DFT-PBEsol run on fluorite ZrO2 finished: mass density = 6.302 g cm⁻³, average distance from each atom to its closest neighbor = 2.193 angstrom, lattice parameter a = 5.064 angstrom, d_min(Zr–any atom) = 2.193 angstrom; vs measured: density 5.89 g/cm³ (cubic, single crystal), a = 5.09 Å (cubic fluorite, extrapolated to 0 K)
r2SCAN+D3(BJ) run on monoclinic GaAlN2 [Cm] finished: effective mass of electrons = 0.26 m₀
PBE+D3 run on rhombohedral In8TeSSe6 [R3m] (remark: doubtful: it includes the strain energy of another functional's geometry) finished: E_f = -0.51 eV/atom
DFT-PBEsol run on MnCoSb4 [P2/m], -2% uniaxial strain along [100] finished: lattice parameter a = 5.568 angstrom, lattice constant b = 3.349 angstrom, lattice constant c = 6.495 angstrom, mass density = 8.239 g cm⁻³, average distance from each atom to its closest neighbor = 2.527 angstrom, d_min(Mn–first shell) = 2.579 angstrom
DFT-PBE run on cubic NiCu3 [Pm-3m] finished: polycrystalline longitudinal elastic wave velocity v_l = 4.986 km/s, isotropic aggregate V_S = 2.391 km/s, elastic-constant Debye temperature T_D = 353.0 K
PBE+D3(BJ) run on trigonal InGaSSe [P-3m1], (0001) plane strained biaxially by +3.6% (remark: without LO-TO splitting) finished: highest optical phonon frequency at Γ = 279 cm^-1
PET-OMat-S (machine-learned potential) run on rhombohedral LiPtF6 [R-3], (0001) plane strained biaxially by +1.5% finished: strain energy per atom = 0.396 meV/atom, average of the two in-plane principal stresses (tension taken as positive) = 0.290 GPa
DFT-PBE run on tetragonal Fe [I4/mmm], (001) plane strained biaxially by +2% finished: lattice parameter a = 2.467 angstrom, lattice constant c = 3.623 angstrom, mass density = 8.410 g cm⁻³, average distance from each atom to its closest neighbor = 2.467 angstrom, d_min(Fe–first shell) = 2.467 angstrom, longest Fe bond length in the first coordination shell = 2.515 angstrom; vs measured: unstrained Fe (Im-3m): density 7.9 g/cm³ (99.95% pure)
PBE+U run on orthorhombic Gd3Pd5Ga [Imma] finished: atomic volume = 20.2 Å^3/atom
DFT-PBEsol run on orthorhombic Ti3MoSi4 [Pmmm], (010) plane strained biaxially by -0.75% finished: longest Si bond length in the first coordination shell = 2.871 angstrom, strain perpendicular to the (010) plane = 0.832 %
HSE06@PBE run on trigonal Cd3ZnSe2Te2 [P3m1], uniaxial [0001] strain of -4.5% finished: calculated electronic band gap = 0.89 eV
DFT (LDA) run on hexagonal BiVP2Br2 [P-6m2] finished: atomic volume = 22.8 Å^3/atom
r2SCAN+rVV10 run on orthorhombic TiWAl2Co2 [Imm2] finished: calculated electronic band gap = 0.00 eV
MACE-MPA-0 (machine-learned potential) run on half-Heusler NbFeSb finished: frequency of the lowest Γ-point optical mode (negative values denote imaginary frequencies) = 180.8 cm^-1
DFT-PBE run on orthorhombic ScSbSe3 [Immm] finished: E_f = -0.67 eV/atom
DFT-r2SCAN run on tetragonal Cu2NF [P-4m2] finished: DOS within ~0.2 eV of E_F = 0.317 states/eV per atom, Fermi-surface average of v_F = 3.600 10⁵ m/s
rVV10 run on TiSnSe2Te2, atomically thin sheet finished: DOS within ~0.2 eV of E_F = 0.278 states/eV per atom
DFT (LDA) run on hexagonal NaSnP [P63mc] finished: atomic volume = 24.1 Å^3/atom
SCAN run on TiSnTaTe6, sheet finished: DOS within ~0.2 eV of E_F = 0.349 states/eV per atom
DFT-PBE run on Sc5Nb [Pmm2] finished: calculated electronic band gap = 0.00 eV
DFT-PBEsol run on rhombohedral Ge9Sn [R3m] finished: calculated electronic band gap = 0.00 eV; vs measured: Ge0.9Sn0.1 (alloy, Fd-3m): smallest direct gap 0.53 eV (film, 59 nm, 82 K, photovoltage spectroscopy)
DFT-r2SCAN run on AlB2-type TaB2 finished: E_f = -0.66 eV/atom; vs measured: formation enthalpy -50 kcal/mol (298 K)
WC run on orthorhombic Zn3PBi [Pmm2], (001) plane strained biaxially by +2.4% finished: atomic volume = 22.1 Å^3/atom
PW91 run on TaNbS4, atomically thin sheet finished: calculated electronic band gap = 0.00 eV
Tersoff (force field) run on SiGe [P21/m], -2% biaxial strain in the (001) plane finished: atomic volume = 20.7 Å^3/atom
DFT (LDA) run on alpha-LiAlO2 [R-3m] (remark: without LO-TO splitting) finished: highest optical phonon frequency at Γ = 727 cm^-1
HSE06@PBE run on 4H-SiC [P63mc], started as P63mc finished: calculated electronic band gap = 3.19 eV; vs measured: band gap 3.23 eV (4H, 300 K)
PET-OMat-S (machine-learned potential) run on antifluorite Cu2Te finished: atomic volume = 19.4 Å^3/atom
DFT-PBE run on trigonal AlBNP [P3m1], cell parameters taken from GaBNP finished: average distance from each atom to its closest neighbor = 1.793 angstrom, mean distance d_avg of the 3 nearest atoms from the Al site = 1.937 angstrom
PBE+D3(BJ) run on hexagonal AlVO2Se2 [P-6m2] finished: atomic volume = 14.6 Å^3/atom
DFT-PBEsol run on orthorhombic ZrTiSi4 [Amm2] finished: longest Si bond length in the first coordination shell = 3.077 angstrom
MS2 run on ZrTi2N3 [I4/mmm] finished: DOS within ~0.2 eV of E_F = 0.366 states/eV per atom